r²SCAN+SOC predicts that the (11-20) surface of rhombohedral iridium trifluoride (IrF3) (R-3c, no. 167) (7.4 Å thick) has a calculated Eg^dir of 0.418 eV.

HSE gives a (100)-oriented tetragonal B2NP surface (P-4m2, no. 115) (7.2 Å thick) a calculated Eg^dir of 1.572 eV.

HSE gives a (010)-oriented monoclinic Pb4Cd2S3Se3 surface (C2/m, no. 12) (18.5 Å thick) a calculated Eg^dir of 1.194 eV.

HISS gives the (010) surface of ScGaN2 (Cm) (8.4 Å film) a calculated Eg^dir of 3.216 eV.

HISS gives an isolated sheet of tetragonal Au2BrI (P4_2cm, no. 101) (4 monolayers) a calculated Eg^dir of 1.638 eV and a hole effective mass (harmonic mean over directions) of 0.373 m_e.

PBEsol+D3(BJ) predicts that a (100)-oriented tetragonal GaAl4N5 surface (I-4, no. 82) (7.0 Å thick) has a calculated Eg^dir of 0.554 eV.

HISS predicts that full-Heusler TiRu2Si has a calculated Eg^dir of 1.649 eV.

r²SCAN+SOC predicts that the (010) surface of orthorhombic barium magnesium fluoride (BaMgF4) (Cmcm, no. 63) (7.2 Å thick) has a calculated Eg^dir of 7.623 eV. In experiments on bulk BaMgF4 (Cmc21), the optical gap is 9.5 eV (absorption onset from transmission and excitation spectra).

HSEsol predicts that a (010)-oriented monoclinic KTlO surface (C2/m, no. 12) (7.2 Å thick) has a calculated Eg^dir of 2.055 eV.

HSE predicts that trigonal CsScCdBr6 (P312, no. 149) has a calculated Eg^dir of 4.314 eV.

HLE16 predicts that monoclinic Cd3ZnS3Se (Cm, no. 8) has a calculated Eg^dir of 2.316 eV.

HSE12s gives a (110)-oriented orthorhombic HfSnS3Se surface (Imm2, no. 44) (10.4 Å thick) a calculated Eg^dir of 1.704 eV.

GGA-PBEsol gives the (11-20) surface of KZn4P3 (R-3m) (10.0 Å film) a calculated Eg^dir of 0.540 eV.

DFT-LDA gives an isolated sheet of monoclinic Al2Te5 (C2/m, no. 12) (2 monolayers) a calculated Eg^dir of 1.150 eV.

HSE predicts that orthorhombic GeSi5 (Pmn2_1, no. 31) has a calculated Eg^dir of 1.180 eV.

HSEsol gives orthorhombic MgPb2Sn2Se5 (Imm2, no. 44) a calculated Eg^dir of 0.578 eV and a hole effective mass (harmonic mean over directions) of 0.201 m_e.

DFT-LDA predicts that the (110) surface of KBaSb (F-43m) (11.5 Å film) has a calculated Eg^dir of 0.876 eV.

HSE gives a (11-20)-oriented hexagonal LiSrP surface (P-6m2, no. 187) (8.5 Å thick) a calculated Eg^dir of 1.009 eV.

HSE predicts that cubic thallium hexafluorogermanate (Tl2GeF6) (Fm-3m, no. 225) has a calculated Eg^dir of 6.016 eV.

rVV10 predicts that an isolated sheet of monoclinic Cu2HfSe3 (P2_1/m, no. 11) (2 monolayers) has a calculated Eg^dir of 0.377 eV.

HSE06+D3(BJ) predicts that an isolated sheet of monoclinic W3Mo2S6Se4 (Cm, no. 8) (2 monolayers) has a calculated Eg^dir of 2.083 eV.

MS0 predicts that a (010)-oriented orthorhombic MgCdO2 surface (Pmmn, no. 59) (4.5 Å thick) has a calculated Eg^dir of 1.943 eV.

r²SCAN gives a thin film exposing the (11-20) face of NaAcTe2 (thickness ≈ 9 Å, indexed as {110} in the underlying cubic cell, La substituted for the outermost Ac) a calculated Eg^dir of 1.997 eV.

r²SCAN gives a (100)-oriented orthorhombic MgCd2SSe2 surface (Immm, no. 71) (7.8 Å thick) a calculated Eg^dir of 0.755 eV.

HISS+SOC predicts that a (101)-oriented tetragonal Rb2TeO2F4 surface (I4/m, no. 87) (10.2 Å thick) has a calculated Eg^dir of 6.478 eV.

HISS predicts that monoclinic Pb2Ti3O8 (C2/m, no. 12) has a calculated Eg^dir of 3.875 eV.

GGA-PBEsol predicts that Cd2STe (Pmn21) has a calculated Eg^dir of 0.342 eV.

HISS predicts that orthorhombic Zn2CdTe3 (Cmc2_1, no. 36) has a calculated Eg^dir of 2.299 eV.

HSE gives a (010)-oriented monoclinic MgSiPAs surface (Cc, no. 9) (16.5 Å thick) a calculated Eg^dir of 1.679 eV.

r²SCAN gives AuCuSeS3 (P21/m) a calculated Eg^dir of 0.994 eV.

SCAN predicts that the (11-20) surface of AgAlSe2 (R-3m) (3.7 Å film) has a calculated Eg^dir of 2.971 eV. In the lab, bulk AgAlSe2 (I-42d) shows a band gap of 2.55 eV.

HSE predicts that orthorhombic K2Pd3Te4 (Fmmm, no. 69) has a calculated Eg^dir of 1.151 eV.